Simulation summary

r²SCAN run on TiW2 (space group P-3m1) finished: calculated bandgap = 0.00 eV
HSE06 run on Lu2CdO4 (space group Fd-3m) finished: calculated bandgap = 3.82 eV
HSE06 run on orthorhombic BaO6V3 (space group Immm) finished: calculated bandgap = 0.41 eV
HSEsol run on Ag8Mg16GaAl7Te32 (space group I-42m) finished: calculated bandgap = 2.47 eV
GW (G₀W₀@r²SCAN) run on tetragonal GeP4SnZn2 (space group I-4), start: r²SCAN finished: calculated bandgap = 1.94 eV
r²SCAN+U run on tetragonal nickel(II) niobate (space group P42/mnm) finished: calculated bandgap = 2.63 eV [experimental value: NiNb2O6 (columbite-type orthorhombic, Pbcn): band gap = 2.2 eV]
HSEsol run on rock-salt lead monotelluride (space group Fm-3m), without spin polarization finished: calculated bandgap = 1.02 eV [experimental value: PbTe (rock salt, Fm-3m): band gap = 0.32 eV (300 K, earlier experiment)]
HSE06 run on MoSe11F72 (space group P-3) finished: calculated bandgap = 6.01 eV
DD-r²SCANH with spin-orbit coupling run on Sc2W3O12 (space group Pbcn) finished: calculated bandgap = 7.63 eV
HSE06 run on monoclinic N3O2Zr8 (space group C2/m) finished: calculated bandgap = 0.00 eV
HSE06 run on Ca2GaTaO6 (space group P21/m) finished: calculated bandgap = 5.19 eV
r²SCANh run on spinel zinc indate finished: calculated bandgap = 2.81 eV
HSE06 run on CaInBr3 (space group Cmcm) finished: calculated bandgap = 3.76 eV
HSE06 run on orthorhombic GeHg2O4 (space group Pnma) finished: calculated bandgap = 1.44 eV
HSE06 run on NaHoHf2O6 (space group Imm2) (remark: 4f levels left out) finished: calculated bandgap = 6.01 eV
HSE06+D3 run on orthorhombic BiInS3 (space group Pnma) finished: calculated bandgap = 2.12 eV [experimental value: BiInS3 (Pnma): band gap = 1.3 eV (film, 500 nm, optical absorption)]
HSE06 run on cubic double perovskite AlO6SbSr2 finished: calculated bandgap = 4.13 eV
r²SCANh run on monoclinic GeO32Pb16Ti7 (space group Cm) finished: calculated bandgap = 3.65 eV
HSE06 run on BiScO4 (space group P2/c) finished: calculated bandgap = 2.79 eV
HSE06 run on rhombohedral calcium metastannate (space group R-3) finished: calculated bandgap = 4.80 eV [experimental value: band gap = 4.4 eV (powder, optical absorption)]
HSE06 run on trigonal In2Se6Zn3 (space group P3m1) finished: calculated bandgap = 0.40 eV
HSEsol run on monoclinic Al7BiGa16In8O48 (space group C2) finished: calculated bandgap = 2.66 eV
HSE06 run on hexagonal lanthanum heptatantalate (space group P-6c2) finished: calculated bandgap = 4.72 eV
r²SCAN run on triclinic Al14C18Ta7 (space group P1), without spin polarization finished: calculated bandgap = 0.00 eV